DFT results

DFT-r2SCAN predicts that Ti₅MnC₆ (C2/m) has a maximum local magnetic moment of 2.44 Bohr magnetons, a magnetisation μ0M of 0.00 T, an absolute value of the spin polarization at EF of 0.00 % and an energy advantage of parallel spin alignment over the best alternative arrangement of -29 meV per magnetic atom.
DFT-r2SCAN gives KSc9Zr4O2 (P-6m2) (remark: the magnetic order is undecided) a maximum local magnetic moment of 0.49 Bohr magnetons, a magnetisation μ0M of 0.10 T, an absolute value of the spin polarization at EF of 16 % and an energy advantage of parallel spin alignment over the best alternative arrangement of 0.0 meV per magnetic atom.
DFT-r2SCAN gives AgIrO₃ (F4̄3m) (remark: the magnetic order is undecided) a maximum local magnetic moment of 0.19 Bohr magnetons, a magnetisation μ0M of 0.10 T, an absolute value of the spin polarization at EF of 19 % and an energy advantage of parallel spin alignment over the best alternative arrangement of 3 meV per magnetic atom.
DFT-r2SCAN predicts that Cs₃CoFeWN₄ (P1̄) (remark: the magnetic order is undecided) has a maximum local magnetic moment of 2.68 Bohr magnetons, a magnetisation μ0M of 0.05 T and an energy advantage of parallel spin alignment over the best alternative arrangement of -33 meV per magnetic atom.
r2SCAN+rVV10 gives MgHg₁₀TcSe₄S₈ (P1) a maximum local magnetic moment of 3.00 Bohr magnetons, a magnetisation μ0M of 0.00 T, an absolute value of the spin polarization at EF of 0.00 % and an energy advantage of parallel spin alignment over the best alternative arrangement of -24 meV per magnetic atom.
DFT-r2SCAN gives Co13Ir2 (P-1) a maximum local magnetic moment of 2.02 Bohr magnetons, a magnetisation μ0M of 1.78 T, an absolute value of the spin polarization at EF of 60 % and an energy advantage of parallel spin alignment over the best alternative arrangement of 55 meV per magnetic atom.
As measured, SrCoO3 (Pm-3m) has an ordered moment of 2.5 μB (cubic perovskite, single crystal, for Co, high-pressure synthesis) and a saturation moment per atom of 0.5 μB (cubic perovskite). DFT-r2SCAN predicts that cubic perovskite strontium cobaltite (Pm3̄m) has a maximum local magnetic moment of 2.17 Bohr magnetons, a magnetisation μ0M of 0.60 T, an absolute value of the spin polarization at EF of 64 % and an energy advantage of parallel spin alignment over the best alternative arrangement of 37 meV per magnetic atom.
DFT-r2SCAN gives Ni₃Pt₅ (Cmmm) a maximum local magnetic moment of 1.06 Bohr magnetons, a magnetisation μ0M of 0.49 T, an absolute value of the spin polarization at EF of 53 % and an energy advantage of parallel spin alignment over the best alternative arrangement of 30 meV per magnetic atom.
As measured, MnFeB2 (alloy, Pnma) has a saturation moment per atom of 0.6816 μB (magnetometry). DFT-r2SCAN gives MnFeB₂ (Pmc2₁) a maximum local magnetic moment of 2.45 Bohr magnetons, a magnetisation μ0M of 1.53 T, an absolute value of the spin polarization at EF of 11 % and an energy advantage of parallel spin alignment over the best alternative arrangement of 56 meV per magnetic atom.
DFT-r2SCAN gives V3AuC2 (C2/m) a maximum local magnetic moment of 1.05 Bohr magnetons, a magnetisation μ0M of 0.00 T, an absolute value of the spin polarization at EF of 0.00 % and an energy advantage of parallel spin alignment over the best alternative arrangement of -8 meV per magnetic atom.
r2SCAN+U+rVV10 gives Cu₇O₈ (C2/m) a maximum local magnetic moment of 0.62 Bohr magnetons, a magnetisation μ0M of 0.00 T, an absolute value of the spin polarization at EF of 0.00 % and an energy advantage of parallel spin alignment over the best alternative arrangement of -27.7 meV per magnetic atom.
DFT-r2SCAN gives Fe₂Al₂N (P4̄m2) a maximum local magnetic moment of 2.55 Bohr magnetons, a magnetisation μ0M of 0.92 T, an absolute value of the spin polarization at EF of 33 % and an energy advantage of parallel spin alignment over the best alternative arrangement of 9 meV per magnetic atom.
r2SCAN+rVV10 gives CoTa₂F₁₂·2H₂O (P1̄) a maximum local magnetic moment of 2.59 Bohr magnetons, a magnetisation μ0M of 0.00 T and an energy advantage of parallel spin alignment over the best alternative arrangement of -1 meV per magnetic atom.
Experimentally, FePd (P4/mmm) has an ordered moment of 3.01 μB (for Fe, extrapolated from room temperature to 0 K, by neutron diffraction) and a saturation magnetisation of 1.382 T. DFT-r2SCAN predicts that iron palladium (FePd) (P3̄m1) has a maximum local magnetic moment of 3.26 Bohr magnetons, a magnetisation μ0M of 1.44 T, an absolute value of the spin polarization at EF of 44 % and an energy advantage of parallel spin alignment over the best alternative arrangement of 14.7 meV per magnetic atom.
r2SCAN+U+rVV10 predicts that Tl₂₃Cu₈TcBr₄₈ (P1̄) (remark: the magnetic order is undecided) has a maximum local magnetic moment of 2.17 Bohr magnetons, a magnetisation μ0M of 0.01 T, an absolute value of the spin polarization at EF of 1 % and an energy advantage of parallel spin alignment over the best alternative arrangement of 0.0 meV per magnetic atom.
r2SCAN+rVV10 predicts that Cs₃Ba₂Ca₈Ge₄As₂ (I4/mmm) (remark: the magnetic order is undecided) has a maximum local magnetic moment of 0.14 Bohr magnetons, a magnetisation μ0M of 0.01 T and an absolute value of the spin polarization at EF of 31 %.
r2SCAN+U predicts that vanadium(II) fluoride (VF₂) (I4/m) has a maximum local magnetic moment of 2.27 Bohr magnetons, a magnetisation μ0M of 0.00 T and an energy advantage of parallel spin alignment over the best alternative arrangement of -7 meV per magnetic atom.
DFT-r2SCAN predicts that Ba₄CoTa₃O₁₂ (Im3̄m) has a maximum local magnetic moment of 2.23 Bohr magnetons, a magnetisation μ0M of 0.00 T and an energy advantage of parallel spin alignment over the best alternative arrangement of -22.8 meV per magnetic atom.
DFT-r2SCAN predicts that Ti2Fe3Sb2 (R3m) has a maximum local magnetic moment of 1.53 Bohr magnetons, a magnetisation μ0M of 0.00 T, an absolute value of the spin polarization at EF of 0.00 % and an energy advantage of parallel spin alignment over the best alternative arrangement of -37 meV per magnetic atom.
DFT-r2SCAN gives NaYOs3Si3 (P4/nmm) (remark: the magnetic order is undecided) a maximum local magnetic moment of 0.06 Bohr magnetons, a magnetisation μ0M of 0.02 T, an absolute value of the spin polarization at EF of 15 % and an energy advantage of parallel spin alignment over the best alternative arrangement of 3 meV per magnetic atom.
DFT-r2SCAN predicts that VCrB₃ (Cmcm) has a maximum local magnetic moment of 1.67 Bohr magnetons, a magnetisation μ0M of 0.00 T, an absolute value of the spin polarization at EF of 0.00 % and an energy advantage of parallel spin alignment over the best alternative arrangement of -19 meV per magnetic atom.
r2SCAN+U gives PdGe₇V₁₆O₄₈ (P1̄) a maximum local magnetic moment of 0.77 Bohr magnetons, a magnetisation μ0M of 0.00 T and an energy advantage of parallel spin alignment over the best alternative arrangement of -2 meV per magnetic atom.
r2SCAN+U predicts that CdNi₄O₅ (P4/nmm) has a maximum local magnetic moment of 1.66 Bohr magnetons, a magnetisation μ0M of 0.00 T and an energy advantage of parallel spin alignment over the best alternative arrangement of -89 meV per magnetic atom.
DFT-HSE06 gives VAsO₄ (Cmcm) a maximum local magnetic moment of 1.51 Bohr magnetons, a magnetisation μ0M of 0.00 T and an energy advantage of parallel spin alignment over the best alternative arrangement of -21 meV per magnetic atom.
r2SCAN+rVV10 predicts that Ba₄BiSe₃ (Pm3̄m) has a maximum local magnetic moment of 0.40 Bohr magnetons, a magnetisation μ0M of 0.03 T, an absolute value of the spin polarization at EF of 48 % and an energy advantage of parallel spin alignment over the best alternative arrangement of 6 meV per magnetic atom.
r2SCAN+U+rVV10 gives Cs₂Cu₃O₄ (R3̄m) (remark: the magnetic order is undecided) a maximum local magnetic moment of 0.58 Bohr magnetons, a magnetisation μ0M of 0.22 T and an energy advantage of parallel spin alignment over the best alternative arrangement of 0.0 meV per magnetic atom.
DFT-r2SCAN predicts that YCu₃O₄ (Pm3̄n) has a maximum local magnetic moment of 0.34 Bohr magnetons, a magnetisation μ0M of 0.00 T, an absolute value of the spin polarization at EF of 0.00 % and an energy advantage of parallel spin alignment over the best alternative arrangement of -13 meV per magnetic atom.
r2SCAN+U+rVV10 predicts that copper germanate (CuGeO₃) (P6̄2m) has a maximum local magnetic moment of 0.73 Bohr magnetons, a magnetisation μ0M of 0.00 T and an energy advantage of parallel spin alignment over the best alternative arrangement of -14 meV per magnetic atom.
DFT-r2SCAN predicts that Ba2Sc8Co3Ir5 (I4/mmm) has a maximum local magnetic moment of 1.41 Bohr magnetons, a magnetisation μ0M of 0.00 T, an absolute value of the spin polarization at EF of 0.00 % and an energy advantage of parallel spin alignment over the best alternative arrangement of -18 meV per magnetic atom.
DFT-r2SCAN predicts that KBa₇Sr₇Cm(O₂)₁₆ (P1) (remark: the magnetic order is undecided) has a maximum local magnetic moment of 6.42 Bohr magnetons, a magnetisation μ0M of 0.11 T and an energy advantage of parallel spin alignment over the best alternative arrangement of 0.0 meV per magnetic atom.
r2SCAN+U predicts that Mg10Ni5Sc4O21 (C2/c) has a maximum local magnetic moment of 1.68 Bohr magnetons, a magnetisation μ0M of 0.00 T and an energy advantage of parallel spin alignment over the best alternative arrangement of -34 meV per magnetic atom.
r2SCAN+rVV10 predicts that Tl₄Y₇UCl₂₈ (P1) (remark: the magnetic order is undecided) has a maximum local magnetic moment of 2.68 Bohr magnetons, a magnetisation μ0M of 0.03 T and an energy advantage of parallel spin alignment over the best alternative arrangement of 0.0 meV per magnetic atom.